LDA predicts that 4H-Ge (space group P63/mmc) (remark: doubtful: it includes the strain energy of another functional's geometry) has a ΔE relative to P43212 of -100.7 meV/atom.

SevenNet-0 (machine-learned potential) predicts that the lead zirconium ruthenium oxide Pb2ZrRuO6 (space group P4/mmm) (remark: without LO-TO splitting) has a top zone-centre optical mode of 636 cm-1.

PBE+D3(BJ) predicts that the Na-Cu-Tl compound Na4CuTl3 (space group P-4m2) has a density of states N(E) averaged over approximately EF ± 0.2 eV of 0.392 states/eV per atom.

rVV10 gives NbRuSb half-Heusler a min. optical phonon freq. at Γ (imag. as negative) of 174.6 cm-1.

PET-OMAD-S (machine-learned potential) gives BaZrSe3 (space group Pnma) a Hill-averaged shear modulus GH of 25.99 GPa, a Young's modulus (Voigt–Reuss–Hill average) of 65.72 GPa, a Poisson's ratio from the Hill-averaged bulk and shear moduli of 0.264, a polycrystalline P-wave velocity of 3.736 km s⁻¹, a vt (polycrystal) of 2.114 km s⁻¹ and an elastic Debye temperature θD of 234.5 K.

SevenNet-0 (machine-learned potential) predicts that IrCo2Pt (space group I-4m2) (+1% biaxial strain in the (100) plane) has a strain energy per atom of 0.913 meV/atom and a mean in-plane stress σ∥ (positive = tensile) of 1.068 GPa.

r²SCAN gives HZO (HfZrO4) (space group Cmmm) (remark: doubtful) a me* of 0.89 m₀.

SevenNet-l3i5 (machine-learned potential) predicts that Cd3CS (space group Pmmm) has a compression modulus of 56 GPa.

In the lab, GaS (P63/mmc) shows a volume of 21.57 Å³/atom (diffraction). LDA gives GaS (space group Fm-3m) a mean atomic volume of 16.8 Å3/atom.

When unstrained Th3Ge2 (Th3Si2 type, P4/mbm) is measured, a = 7.971 Å. When unstrained Th3Ge2 (tetragonal, P4/mbm) is measured, the density is 10.48 g/cm³. r²SCAN predicts that the thorium germanide Th3Ge2 (space group P4/mbm) ((001) in-plane biaxial strain of -2.25%) has an a of 7.818 Å, a unit-cell parameter c of 4.256 Å, a crystallographic density Dx of 10.74 g/cm³, a mean distance to the closest neighbouring atom of 2.910 Å, a shortest Th nearest-neighbour distance of 3.081 Å and a d_max from Th to its first coordination shell of 3.575 Å.

PET-OMat-S (machine-learned potential) gives SnSi3C2Ge2 (space group Cm) a mean atomic volume of 16.7 Å3/atom.

PBEsol gives La2TiFeO6 (space group Fm-3m) (remark: doubtful: it includes the strain energy of another functional's geometry) an E_f of -2.91 eV per atom.

rev-vdW-DF2 gives In3B5N8 (space group Pmm2) (under 1 GPa pressure) an a of 2.700 Å, a b lattice parameter of 5.949 Å, a unit-cell parameter c of 11.01 Å, a crystallographic density Dx of 4.792 g/cm³, a mean distance to the closest neighbouring atom of 1.598 Å and an average distance from the In site to its 3 nearest neighbors of 2.125 Å.

As measured, MnB2 (P6/mmm) has a saturation moment per atom of 0.0833 μB (AlB2 type, bulk magnetic measurements). AM05 predicts that manganese diboride (MnB2) (space group P6/mmm) has a total magnetic moment per atom of 0.00 μB/atom.

MACE-MPA-0 (machine-learned potential) gives the aluminum indium gallium oxide Al2InGaO6 (space group P-3m1) a Hill-averaged shear modulus GH of 89.24 GPa, a Young's modulus (Voigt–Reuss–Hill average) of 231.1 GPa, an elastic stiffness constant C11 of 288.9 GPa, an elastic stiffness constant C12 of 158.5 GPa, an elastic stiffness constant C13 of 119.0 GPa and an elastic stiffness constant C33 of 318.4 GPa.

rSCAN predicts that the Pt-Ni-In compound Pt2NiIn (space group C2/m) has a density of states N(E) averaged over approximately EF ± 0.2 eV of 0.683 states/eV per atom and a mean carrier speed at the Fermi energy of 4.300 10⁵ m/s.